First-principles data

wurtzite InAs (P63mc, no. 186) by hybrid DFT (HSE06) → theoretical band gap 0.5 eV [measured: InAs (wurtzite, P63mc): band gap = 0.44 eV (nanostructure, 300 K, polarized photocurrent spectroscopy)]
Y3NbO7 (Cmmm, no. 65) by HSE06@PBE → theoretical band gap 4.7 eV
α-Si3N4, +1.5% biaxial strain in the (11-20) plane by WC → theoretical band gap 4.5 eV [measured: unstrained Si3N4 (P31c): optical gap = 5.6 eV (powder, diffuse reflectance edge)]
SnPbSeTe (R3m) by hybrid DFT (HSE06) → theoretical band gap 0.6 eV